Formula & Space group & Case & Theory & Remark & Result & expt. \\
\hline
Mo$_3$Ag & P2/m, No. 10 & - & r2SCAN meta-GGA & - & density of states within about 0.2 eV of the Fermi level 0.734 states/eV per atom; mean Fermi velocity 3.986 10⁵ m/s & - \\
ordered PbS$_{0.25}$Se$_{0.75}$ & R3m, No. 160 & - & MACE-MPA-0 (machine-learned potential) & - & formation energy -0.40 eV/atom & - \\
Sn$_2$Sc$_2$Te$_5$ & P$\bar{3}$m1, No. 164 & - & rVV10 & without LO-TO splitting & highest zone-center phonon 215 cm-1 & - \\
KAlPH & P6$_3$mc, No. 186 & - & r2SCAN meta-GGA & - & formation energy -0.63 eV/atom & - \\
ordered Ta$_{0.5}$Nb$_{0.5}$Cr$_2$ & F$\bar{4}$3m, No. 216 & - & MS-B86bl & - & formation energy 0.04 eV/atom & - \\
AlN (aluminum nitride) & P4$_2$/mnm, No. 136 & biaxially strained by -2% in the (110) plane & DFT (PBEsol) & without LO-TO splitting & highest zone-center phonon 839 cm-1 & AlN (F-43m): highest zone-centre phonon 646 cm⁻¹ (film, infrared spectroscopic ellipsometry) \\
Tl$_2$SrPbBr$_6$ & R3, No. 146 & - & r2SCAN+rVV10 & - & formation energy -1.56 eV/atom & - \\
BeHgS$_2$ & Pmn2$_1$, No. 31 & - & DFT (PBEsol) & - & bulk modulus 72 GPa & - \\
ordered PdAl$_{0.5}$Ga$_{0.5}$ & P4/mmm, No. 123 & - & DFT (PBEsol) & - & density of states within about 0.4 eV of the Fermi level 0.332 states/eV per atom; highest zone-centre vibration of the computed cell 271.9 cm⁻¹ & - \\
SnSi3O8 & Pmmm & - & DFT (PBEsol) & - & long-wavelength refractive index (mean over directions) 1.938 & - \\
NaTl$_2$AlF$_6$ & Fm$\bar{3}$m, No. 225 & - & SevenNet-l3i5 (machine-learned potential) & - & formation energy -2.80 eV/atom & - \\
SrRu$_2$O$_6$ & P$\bar{3}$1m, No. 162 & biaxially strained by +0.8% in the (10$\bar{1}$0) plane & HISS & doubtful: the cells may differ in a second way, such as a distortion that only some of them made, so their differences needn't come from the stated change & volume 13.4 Å³/atom & - \\
Pd7In & I4/mmm & - & GFN1-xTB (tight binding) & - & volume 15.9 Å³/atom & - \\
InAl$_2$Ga$_3$N$_6$ & P1, No. 1 & - & r2SCAN+D3(BJ) & - & mean electronic relative permittivity 5.191; long-wavelength refractive index (mean over directions) 2.278 & - \\
ordered Sn$_{0.25}$Si$_{0.75}$ & R3m, No. 160 & - & rSCAN & - & calculated smallest direct gap 0.605 eV & - \\
β-cobalt pyrophosphate & - & - & r2SCANh & - & calculated band gap 3.35 eV & - \\
MnFeB$_2$ & Amm2, No. 38 & biaxially strained by +1.5% in the (001) plane & r2SCAN meta-GGA & - & density of states within about 0.2 eV of the Fermi level 0.340 states/eV per atom; mean Fermi velocity 4.349 10⁵ m/s; spin polarisation near the Fermi level -16.44 %; largest spin moment on one atom 2.621 μB; energy relative to the unstrained cell 6.030 meV/atom; mean in-plane stress, positive in tension 7.714 GPa & - \\
Mg$_3$BeN$_2$O & P4/mmm, No. 123 & - & DFT (PBEsol) & - & bulk modulus 131 GPa & - \\
K$_2$S$_2$O$_5$ & P2$_1$/m, No. 11 & -2.25% biaxial (001) strain at constant perpendicular cell length & r2SCAN meta-GGA & - & lowest optical phonon at the zone centre (negative if imaginary) 58.20 cm⁻¹ & - \\
TaCuAl & P$\bar{6}$2m, No. 189 & - & vdW-DF-cx & doubtful: it includes the strain energy of another functional's geometry & formation energy -0.09 eV/atom & - \\
WC-type niobium nitride & - & biaxially strained by -3% in the (10$\bar{1}$0) plane & DFT (PBEsol) & - & electron-phonon coupling constant λ 0.112; electrons' mean free path at 300 K 23.96 nm & unstrained NbN (Fm-3m): electron–phonon coupling constant 0.906 (by McMillan's formula) \\
Ca$_2$AlNbO$_6$ & Fm$\bar{3}$m, No. 225 & - & AM05 & - & highest zone-centre vibration of the computed cell 888.5 cm⁻¹; Poisson's ratio (Hill average) 0.255; longitudinal speed of sound in a polycrystal 8.623 km/s; transverse speed of sound in a polycrystal 4.948 km/s; elastic Debye temperature 730.2 K & - \\
AlGa2P2Sb & Cm & +1% biaxial strain in the (100) plane & AM05 & - & volume 23.2 Å³/atom & - \\
NaLi$_2$O$_3$ & R32, No. 155 & - & r2SCAN meta-GGA & - & static dielectric constant 18.8 & - \\